Zr6InGa2N3 [C2/m], in the unit cell of Zr6AlGa2N3 by optB86b-vdW => N(E) within ~0.4 eV of E_F 0.393 states/eV per atom
LaAgZnGa2 [F222] by HSE06 => N(E) within ~0.4 eV of E_F 0.329 states/eV per atom
Y6Co4NiPd [I4/mmm], -1.2% uniaxial strain along [100] by r²SCAN => N(E) within ~0.4 eV of E_F 0.451 states/eV per atom, spin polarisation of the electronic states near the Fermi level 21.62 %, maximum local spin moment 1.356 μ_B, strain energy 1.067 meV atom⁻¹, σ_uniaxial (tensile > 0) -1.467 GPa
TaNbW2Mo8 [P-1], (100) biaxial strain, ε = -1.2% by r²SCAN+SOC => N(E) within ~0.4 eV of E_F 0.471 states/eV per atom
In [Cmcm] by r²SCAN => N(E) within ~0.4 eV of E_F 0.454 states/eV per atom, ħω_p (directional average) 10.19 eV, (ρλ)_avg over directions 7.429 10⁻¹⁶ Ω m²; vs measured: In (I4/mmm): plasma energy 10.9 eV (unrestricted Drude plus two-Lorentz fit)
TaNb2V3Mn6 [Cmmm] by HSE06 => N(E) within ~0.4 eV of E_F 0.220 states/eV per atom, highest Gamma-point phonon wavenumber of the calculated cell 370.0 cm^-1
ordered ReS1.2Se0.8 [Cm] by HSE06+D3(BJ) => N(E) within ~0.4 eV of E_F 0.220 states/eV per atom
Rh10SnPb [C2/m], [100] axis strained uniaxially by +2% by r²SCAN+SOC => N(E) within ~0.4 eV of E_F 1.200 states/eV per atom, strain energy 3.789 meV atom⁻¹, σ_uniaxial (tensile > 0) 3.890 GPa